Calculated properties

Q: What does hybrid DFT (HSE06) give for zircosulfate (Zr(SO4)2·4H2O)?
A: The calculated energy gap is 5.8 eV.

Q: What does hybrid DFT (HSE06) give for CaYAuSe3 (space group P21/m)?
A: The calculated energy gap is 0.5 eV.

Task: estimate the hybrid DFT (HSE06) result for BiCuIrO6 (space group Pc).
Answer: calculated energy gap 1.2 eV

Q: What does hybrid DFT (HSE06) give for K3WOS3Cl (space group Pca21)?
A: The calculated energy gap is 3.4 eV.

Q: What does hybrid DFT (HSE06) give for Rb4Pb9 (space group P21/m)?
A: The calculated energy gap is 0.6 eV.

Q: What does hybrid DFT (HSE06) give for CsEuMgS3 (space group Cmcm)?
A: The calculated energy gap is 1.2 eV.

Task: estimate the hybrid DFT (HSE06) result for AmTeO5 (space group P-1).
Answer: calculated energy gap 2.3 eV

Q: What does hybrid DFT (HSE06) give for Na2Cu(C5O5)2·6H2O (space group P-1)?
A: The calculated energy gap is 2.6 eV.

Task: estimate the hybrid DFT (HSE06) result for BaY(BO3)2 (space group C2/c).
Answer: calculated energy gap 0.0 eV

Q: What does hybrid DFT (HSE06) give for CsMg4SbP2 (space group P4/mmm)?
A: The calculated energy gap is 1.6 eV.

Task: estimate the r2SCAN+rVV10 result for LaO (space group P63/m).
Answer: calculated energy gap 0.0 eV
When LaO (NaCl type, Fm-3m) is measured, the band gap is 0 eV (metallic, no gap).

Q: What does DFT (r2SCAN) give for Sc2Pd3Zn4 (space group C2/m)?
A: The calculated energy gap is 0.0 eV.

Task: estimate the hybrid DFT (HSE06) result for Rb2ZnCl4 (space group Pnma).
Answer: calculated energy gap 6.0 eV

Task: estimate the hybrid DFT (HSE06) result for TbS2 (space group P4/nmm) (remark: 4f levels left out).
Answer: calculated energy gap 0.0 eV

Q: What does hybrid DFT (HSE06) give for AgBeCl3 (space group P21/c)?
A: The calculated energy gap is 4.7 eV.

Task: estimate the DFT (r2SCAN) result for Ag2Al5 (space group C2/m).
Answer: calculated energy gap 0.0 eV

Q: What does DFT (r2SCAN) give for Pd8AgBi2 (space group C2/m)?
A: The calculated energy gap is 0.0 eV.

Task: estimate the hybrid DFT (HSE06) result for CaCuP (space group P63/mmc).
Answer: calculated energy gap 0.4 eV
As measured, CaCuP (hexagonal, planar Cu-P sheets, P63/mmc) has an optical gap of 2.5 eV (film, optical transmission and reflection).

Task: estimate the DFT (r2SCAN) result for LaMgPd4Sb2 (space group R-3m).
Answer: calculated energy gap 0.0 eV

Q: What does hybrid DFT (HSE06) give for Sr2CaPd3Sb4 (space group P-4m2)?
A: The calculated energy gap is 0.0 eV.

Task: estimate the hybrid DFT (HSE06) result for CsNa2Cd2F7 (space group I4/mmm).
Answer: calculated energy gap 5.5 eV

Q: What does hybrid DFT (HSE06) give for Na3NdHo2Se6 (space group C2/m) (remark: 4f levels left out)?
A: The calculated energy gap is 2.6 eV.

Task: estimate the r2SCAN+rVV10 result for C12H14ClN5O4 (space group P-1).
Answer: calculated energy gap 3.0 eV

Task: estimate the DFT (r2SCAN) result for CsBiCr2O8 (space group C2/m).
Answer: calculated energy gap 2.0 eV